Simulation summary

When Pb2Se2SnTe [#139] is calculated with DFT (PBEsol), the atomic volume is 29.3 Å³/atom.
When hexagonal Li3P [#194] ((11-20) in-plane biaxial strain of +1.5%) is calculated with PBE+D3, the atomic volume is 14.5 Å³/atom. In the lab, unstrained Li3P (P63/mmc) shows a volume of 14.63 Å³/atom (167 K, diffraction).
We ran r2SCAN meta-GGA on Ta2W3 [#166] and found that its atomic volume is 16.6 Å³/atom.
We ran GFN1-xTB (tight binding) on zinc-blende AlAs [F-43m] (+0.5% uniaxial strain along [001]) and found that its atomic volume is 21.7 Å³/atom. In experiments on unstrained AlAs (F-43m), the volume is 22.67 Å³/atom (diffraction).
When CNb2Ti [#194] is calculated with PET-OMat-S (machine-learned potential), the atomic volume is 15.4 Å³/atom.
When NbRh [P63/mmc] is calculated with r2SCAN+SOC, the atomic volume is 17.8 Å³/atom. In the lab, NbRh (P4/mmm) shows a volume of 15.38 Å³/atom (diffraction).
We ran revPBE+D3 on fluorite-type Cl2Sr [#225] (at 4.5 GPa) and found that its atomic volume is 26.7 Å³/atom. When Cl2Sr (Fm-3m) at ambient pressure is measured, the volume is 28.30 Å³/atom (diffraction).
When O3-CoNaO2 [#166] is calculated with r2SCAN meta-GGA, the atomic volume is 9.3 Å³/atom.
We ran DFT (PBE) on TiAl2 [I4/mmm] and found that its atomic volume is 16.3 Å³/atom. When TiAl2 (Cmmm) is measured, the volume is 16.09 Å³/atom (diffraction).
We ran DFT-LDA on AlBNP [#156] (uniaxially strained by +0.5% along [11-20]) and found that its atomic volume is 11.3 Å³/atom.
When BLiO4Sn [#82] is calculated with DFT (PBEsol), the atomic volume is 11.1 Å³/atom.
When KNa2Sb [#225] (at 6 GPa) is calculated with DFT-LDA, the atomic volume is 22.3 Å³/atom.
We ran PET-OMAD-S (machine-learned potential) on C40 Si2Ta and found that its atomic volume is 14.3 Å³/atom. When it is measured, the volume is 14.47 Å³/atom (diffraction).
When CdCl2-type Br2Cd (at 4 GPa) is calculated with PBE+D3(BJ), the atomic volume is 25.6 Å³/atom.
When β1-AlCu3 [#225] is calculated with PET-OMat-S (machine-learned potential), the atomic volume is 12.4 Å³/atom.
When CaGaSnH [P3m1] is calculated with PET-OMAD-S (machine-learned potential), the atomic volume is 19.5 Å³/atom. Experiment gives it a volume of 20.68 Å³/atom (diffraction).